Computed values

## delafossite copper aluminum oxide [R-3m]
PBE+D3(BJ) results
lowest optical phonon frequency at Γ (imaginary shown as negative): 150.4 cm^-1
one-third of the trace of the high-frequency dielectric tensor: 5.646
mean long-wavelength refractive index: 2.376
n_e − n_o: -0.342
expt.: electronic permittivity 5.1 (single crystal, in the basal plane, fit to refractive-index dispersion from interference fringes)

## Ge2Ti2Te5 [P-3m1], (11-20) plane strained biaxially by +1.5%
rev-vdW-DF2 results
cell length a: 3.848 Å
c: 18.82 Å
ρ_calc: 6.120 g/cm3
average distance from each atom to its closest neighbor: 2.825 Å
shortest center-to-vertex distance in the Ge coordination polyhedron: 2.918 Å
longest center-to-vertex distance in the Ge coordination polyhedron: 2.925 Å

## CsCl-type cesium bromide, +2.4% biaxial (110) strain at constant perpendicular cell length
PET-OMAD-S (machine-learned potential) results
lowest optical phonon frequency at Γ (imaginary shown as negative): 51.61 cm^-1

## LiMn3Fe2O8 [R3m]
DFT (PBE) results
computed bandgap: 0.00 eV

## GaSbSeTe2, sheet
rSCAN results
VBM depth below vacuum: 5.26 eV

## Li6CSe [P-6m2], 12 GPa
AM05 results
computed bandgap: 0.00 eV

## rutile nickel fluoride
DFT (r2SCAN) results
largest on-site spin moment: 1.739 Bohr magnetons
expt.: ordered moment 2 μB (rutile, for Ni)

## scandium niobium silicide (ScNbSi2) [Pmc21], (001) plane strained biaxially by -1%
PW91 results
computed bandgap: 0.00 eV

## InNi3 [Pmmm], on the lattice of PdNi3
DFT (LDA) results
computed bandgap: 0.00 eV
expt.: unstrained InNi3 (P63/mmc): band gap 0 eV (a metal, no gap)

## NbMoN2 [Pmm2], -3.6% biaxial strain in the (001) plane
revTPSS results
average DOS within approximately ±0.2 eV of the Fermi level: 0.369 states/eV per atom
E(ε) − E(0): 69.98 meV/atom
avg. in-plane stress (+ = tension): -31.02 GPa

## TaW3S6Te2 [P-6m2]
DFT (LDA) results
average DOS within approximately ±0.4 eV of the Fermi level: 0.214 states/eV per atom

## barium calcium titanium oxide (BaCaTi2O6) [I4mm], in the BaSrTi2O6 lattice
DFT (PBE) results
computed bandgap: 2.05 eV

## tantalum tungsten vanadium carbide (Ta2W3VC6) [Cm]
DFT (PBEsol) results
ρ_calc: 13.72 g/cm3
average distance from each atom to its closest neighbor: 2.178 Å
cell length a: 5.853 Å
lattice constant b: 5.633 Å
c: 7.750 Å
conventional unit cell angle β: 100.9 degrees

## titanium platinum iridium silicide (TiPtIr2Si4) [Pm], [001] axis strained uniaxially by +3%
DFT (PBEsol) results
average DOS within approximately ±0.2 eV of the Fermi level: 0.457 states/eV per atom
E(ε) − E(0): 6.206 meV/atom
uniaxial stress (+ tensile, − compressive): 4.242 GPa

## lanthanum yttrium nitride (LaYN2) [P4/mmm]
WC results
average DOS within approximately ±0.4 eV of the Fermi level: 0.133 states/eV per atom
relative energy vs. C2/m ordering: 37.76 meV/atom

## CeZn5 intermetallic [P6/mmm], +2.4% biaxial (11-20) strain at constant perpendicular cell length
DFT (PBE) results
remark: doubtful: the pseudopotential, basis or grid may have caused an error
average DOS within approximately ±0.2 eV of the Fermi level: 0.370 states/eV per atom
spin polarization around the Fermi energy: 7.13 %
largest on-site spin moment: 1.021 Bohr magnetons

## cubic cesium germanium bromide [Pm-3m]
PET-OMat-S (machine-learned potential) results
cell volume per atom: 35.4 Å³ per atom

## gallium germanide (Ga3Ge2) [P4/mbm]
PET-OMat-S (machine-learned potential) results
cell volume per atom: 20.1 Å³ per atom

## GeBiSb3Te7 [P3m1]
rev-vdW-DF2 results
cell volume per atom: 32.1 Å³ per atom

## WCoSi2 [P4/mmm]
DFT (PBE) results
remark: without LO-TO splitting
highest phonon wavenumber at q = 0 (without LO–TO splitting): 343 cm^-1

## cesium silver antimony iodide [P4/mmm]
MACE-MPA-0 (machine-learned potential) results
B_0: 15 GPa

## Cs2IBr [Fm-3m]
DFT (PBE) results
remark: doubtful: it includes the strain energy of another functional's geometry
heat of formation: -1.72 eV/atom

## 2H-aluminum nitride
hybrid DFT (HSE06) results
computed bandgap: 5.55 eV
expt.: band gap 6.2 eV (2H, direct)

## SnGeBi4Te8, sheet
GLLB-SC results
effective mass of electrons: 0.12 m_e

## europium rhodium lead germanide (Eu3Rh9Pb3Ge2) [P-62m]
PBE+U results
largest on-site spin moment: 6.680 Bohr magnetons

## α-lithium aluminate
DFT (r2SCAN) results
lowest optical phonon frequency at Γ (imaginary shown as negative): 258.0 cm^-1
one-third of the trace of the high-frequency dielectric tensor: 2.910
mean long-wavelength refractive index: 1.706
n_e − n_o: -0.048
expt.: LiAlO2 (phase not stated): refractive index 1.6038 (at 589 nm, least principal value)

## PbSi5 [P3m1]
DFT (PBEsol) results
cell length a: 3.989 Å
c: 9.888 Å
ρ_calc: 4.236 g/cm3
average distance from each atom to its closest neighbor: 2.394 Å
shortest center-to-vertex distance in the Si coordination polyhedron: 2.336 Å
longest center-to-vertex distance in the Si coordination polyhedron: 2.649 Å

## dysprosium europium germanide (Dy5Eu5Ge6) [Amm2]
PBE+U results
cell volume per atom: 28.2 Å³ per atom

## manganese molybdenum boride (MnMoB2) [I-4m2]
MACE-MPA-0 (machine-learned potential) results
remark: without LO-TO splitting
highest phonon wavenumber at q = 0 (without LO–TO splitting): 723 cm^-1

## SnGe2N4 [Imma], -1% biaxial strain in the (001) plane
HSE06@PBE results
computed bandgap: 2.06 eV

## tungsten vanadium oxide (WVO4) [Cmmm]
DFT (PBE) results
cell volume per atom: 10.8 Å³ per atom

## InAlN2 [P3m1], +2% biaxial strain in the (0001) plane, other dimensions held
GW (G0W0@PBE) results
computed bandgap: 1.61 eV
expt.: Al0.5In0.5N (alloy, wurtzite, P63mc): optical gap 2.56 eV (film, sputtered on sapphire, degenerate n-type 10^20-10^21 cm-3, Burstein-Moss shifted)